First-principles data

| formula | symmetry | case | experiment | theory | remark | calculated electronic band gap [eV] |
|---|---|---|---|---|---|---|
| Zn<sub>2</sub>STe | R3m | (0001)-plane biaxial strain: -0.8% | unstrained ZnS0.5Te0.5 (alloy): band gap = 2.36 eV | GLLB-SC | - | 0.87 |
| Al<sub>3</sub>As<sub>2</sub>Sb | I-4m2 | in the Ga<sub>3</sub>As<sub>2</sub>Sb lattice | - | r2SCAN meta-GGA | - | 1.50 |
| Ta2O5 | Cm | - | Ta2O5 (Amm2): band gap = 4.0 eV (powder, diffuse reflectance) | rSCAN | - | 3.12 |
| magnesium zinc oxide (MgZnO<sub>2</sub>) | R-3m | uniaxial strain ε = -1.5% along [0001] | MgZnO2 (alloy, P63mc): band gap = 4.5 eV (film) | HSE06@PBE | - | 4.55 |
| GePb<sub>3</sub>C<sub>3</sub>Sn | P3m1 | under 6 GPa pressure | - | DFT (PBE) | - | 0.00 |
| cubic Ag2O | Pn-3m | - | band gap = 1.46 eV | HSEsol | - | 1.19 |
| NbFeSb | F-43m | +3% uniaxial strain along [001] | unstrained NbFeSb (F-43m): band gap = 0.51 eV (at an unstated temperature, from high-temperature transport measurements) | GW (G0W0@PBEsol) | - | 0.29 |
| pre-perovskite PbTiO3 | I4/m | - | - | HSE06 hybrid DFT | - | 3.50 |
| Ta<sub>2</sub>Ru<sub>3</sub>Co<sub>3</sub> intermetallic | Pmmm | - | - | DFT-LDA | - | 0.00 |
| tungsten molybdenum oxide (WMoO<sub>6</sub>) | P4mm | +2% biaxial strain parallel to (001), zero out-of-plane strain | - | DFT (PBEsol) | doubtful: the gap is so narrow that the bands may be crossed or inverted | 0.09 |
| InTaCl8 | P2 | - | - | DFT-LDA | - | 2.40 |
| TiSiO<sub>4</sub> | F-43m | - | - | DFT (PBE) | - | 4.04 |